Formula, Space group, Case, Theory, Remark, Result, experiment
WAl3, I4/mmm, -, PBE, without LO-TO splitting, highest zone-center phonon frequency 365 cm⁻¹, -
VSnSe4, P-3m1, +2.25% (0001) biaxial strain, PBE+D3(BJ), -, "density of states within about 0.2 eV of the Fermi level 0.534 states/eV per atom; spin polarisation near the Fermi level 74.07 %; largest spin moment on one atom 1.381 μB; energy relative to the unstrained cell 7.563 meV/atom; mean in-plane stress, positive in tension 2.263 GPa", -
Ge2SbGaTe5, P3m1, -, LDA, -, density of states within about 0.2 eV of the Fermi level 0.265 states/eV per atom, -
cuprite (cuprous oxide), -, -, LDA, -, hole mass (harmonic mean over directions) 0.309 m_e; shear modulus (Hill average) 3.00 GPa; Young's modulus (Hill average) 8.94 GPa; elastic constant C11 158.5 GPa; elastic constant C12 143.5 GPa, "hole mass 0.7 m_e, shear modulus 10.35 GPa (Cu2O type, Hill average from single-crystal elastic constants, ultrasonic pulse), Young's modulus 30.1 GPa, C11 121 GPa, C12 105 GPa"
TaNb5N6, Imm2, "under uniaxial strain of -3% in the [001] direction, other dimensions fixed", SevenNet-0 (machine-learned potential), -, "energy relative to the unstrained cell 15.41 meV/atom; uniaxial stress, positive in tension -15.13 GPa", -
ScBi2FeO6, R3, -, PBE, -, formation energy -1.68 eV per atom, -
GaAlAsSb, R3m, -, PBE, doubtful: the gap is so narrow that the bands may be inverted, hole mass (harmonic mean over directions) 0.084 m_e, -
HfNb2VC4, R3m, -0.5% biaxial strain in the (0001) plane, rev-vdW-DF2, -, "density of states within about 0.2 eV of the Fermi level 0.405 states/eV per atom; energy relative to the unstrained cell 0.919 meV/atom; mean in-plane stress, positive in tension -2.895 GPa", -